First-principles data

At the GGA-PBE level, TiIrAl2 in I4/mmm shows an electronic DOS in a window of about ±0.2 eV centered on the Fermi energy of 0.779 states/eV per atom, a ⟨v_F⟩ of 2.750 10⁵ m/s, a spin polarization near E_F of 78.65 % and a largest atomic spin magnetic moment of 0.911 μB.

According to GGA-PBE, rhombohedral MoTiN₂ in R3̄m, No. 166 has an electronic DOS in a window of about ±0.2 eV centered on the Fermi energy of 0.535 states/eV per atom and a ⟨v_F⟩ of 5.481 10⁵ m/s.

At the rSCAN level, tetragonal Fe₂CoNi₂ in I4mm, No. 107 shows an electronic DOS in a window of about ±0.2 eV centered on the Fermi energy of 0.695 states/eV per atom, a spin polarization near E_F of -63.84 % and a largest atomic spin magnetic moment of 2.854 μB.

According to DFT-LDA, tetragonal copper antimony ditelluride (CuSbTe₂) in P4̄m2, No. 115 has an electronic DOS in a window of about ±0.2 eV centered on the Fermi energy of 0.187 states/eV per atom.

At the LAK level, tetragonal In₂AlNSb₂ in I4̄m2, No. 119 shows an electronic DOS in a window of about ±0.2 eV centered on the Fermi energy of 0.143 states/eV per atom.

At the WC level, rhombohedral BiRuO₃ in R3c, No. 161 (+1% biaxial strain parallel to (0001)) shows an electronic DOS in a window of about ±0.2 eV centered on the Fermi energy of 0.606 states/eV per atom.

At the optB88-vdW level, trigonal cobalt disilicide (CoSi₂) in P3̄m1, No. 164 (under 4 GPa) shows an electronic DOS in a window of about ±0.2 eV centered on the Fermi energy of 0.543 states/eV per atom and a ⟨v_F⟩ of 4.405 10⁵ m/s.

According to GGA-PBEsol, monoclinic IrPt₃Si₄ in Pm, No. 6 has an electronic DOS in a window of about ±0.2 eV centered on the Fermi energy of 0.245 states/eV per atom.

According to DFT-LDA, trigonal Cd₂NF in P3̄m1, No. 164 (fixed Ca₂NF cell) has an electronic DOS in a window of about ±0.2 eV centered on the Fermi energy of 0.194 states/eV per atom and a ⟨v_F⟩ of 2.060 10⁵ m/s.

At the GGA-PBEsol level, hexagonal LaRu₃Pb₂ in P6/mmm, No. 191 (under 3 GPa) shows an electronic DOS in a window of about ±0.2 eV centered on the Fermi energy of 1.127 states/eV per atom, a spin polarization near E_F of -11.82 % and a largest atomic spin magnetic moment of 0.189 μB.

At the GGA-PBE level, orthorhombic WMoSi₄ in Cmmm, No. 65 (remark: doubtful) shows an electronic DOS in a window of about ±0.2 eV centered on the Fermi energy of 0.086 states/eV per atom.

At the WC level, tetragonal HfNiSi₂ in P4/mmm, No. 123 shows an electronic DOS in a window of about ±0.2 eV centered on the Fermi energy of 0.458 states/eV per atom and a ⟨v_F⟩ of 5.102 10⁵ m/s.

According to GGA-PBE, AuGaS2 in P4/nmm (remark: doubtful) has an electronic DOS in a window of about ±0.2 eV centered on the Fermi energy of 0.243 states/eV per atom.

At the DFT-LDA level, cubic ScAg₃C in Pm3̄m, No. 221 shows an electronic DOS in a window of about ±0.2 eV centered on the Fermi energy of 0.827 states/eV per atom, a VRH shear modulus G of 39.48 GPa, an E_VRH of 108.3 GPa, an elastic stiffness c11 of 226.4 GPa, an elastic stiffness c12 of 98.56 GPa and an elastic stiffness c44 of 28.29 GPa.

At the vdW-DF level, hexagonal AuCu in P6₃/mmc, No. 194 shows an electronic DOS in a window of about ±0.2 eV centered on the Fermi energy of 0.247 states/eV per atom.

At the GGA-PBE level, ScLuTi2O6 in P-3m1 shows an electronic DOS in a window of about ±0.2 eV centered on the Fermi energy of 0.499 states/eV per atom, a spin polarization near E_F of 47.34 % and a largest atomic spin magnetic moment of 0.250 μB.

According to GGA-PBE, tetragonal ZrTi₄N₅ in I4/m, No. 87 (+2.4% [100] uniaxial strain, lateral dimensions fixed) has an electronic DOS in a window of about ±0.2 eV centered on the Fermi energy of 0.456 states/eV per atom, an E_strained − E_unstrained of 8.657 meV/atom and a uniaxial stress (tension positive) of 11.10 GPa.

At the r2SCAN meta-GGA level, TaNb3P4 in C2/m shows an electronic DOS in a window of about ±0.2 eV centered on the Fermi energy of 0.690 states/eV per atom.

According to PW91, cubic Co₄HfAl₃ in Im3̄m, No. 229 has an electronic DOS in a window of about ±0.2 eV centered on the Fermi energy of 0.530 states/eV per atom, a spin polarization near E_F of 42.24 % and a largest atomic spin magnetic moment of 0.279 μB.

At the GGA-PBE level, tetragonal platinum dibismuthide (PtBi₂) in I4/mmm, No. 139 shows an electronic DOS in a window of about ±0.2 eV centered on the Fermi energy of 0.436 states/eV per atom and a ⟨v_F⟩ of 7.819 10⁵ m/s.

At the DFT-LDA level, alpha-iron (+4.5% biaxial (111) strain at constant perpendicular cell length) shows an electronic DOS in a window of about ±0.2 eV centered on the Fermi energy of 0.957 states/eV per atom, a ⟨v_F⟩ of 3.879 10⁵ m/s, a spin polarization near E_F of 13.83 %, a largest atomic spin magnetic moment of 2.356 μB, an E_strained − E_unstrained of 65.61 meV/atom and a ⟨σ_∥⟩ (tension positive) of 19.31 GPa. In experiments on unstrained Fe (Im-3m), the ordered moment is 2.2 μB (for Fe, by neutron scattering).

At the GGA-PBE level, tetragonal Ge₃C in P4̄m2, No. 115 shows an electronic DOS in a window of about ±0.2 eV centered on the Fermi energy of 0.102 states/eV per atom.

At the LAK level, CoNiSi4 in P4/mmm shows an electronic DOS in a window of about ±0.2 eV centered on the Fermi energy of 0.172 states/eV per atom.

At the LAK level, hexagonal OsBC in P6₃mc, No. 186 shows an electronic DOS in a window of about ±0.2 eV centered on the Fermi energy of 0.463 states/eV per atom.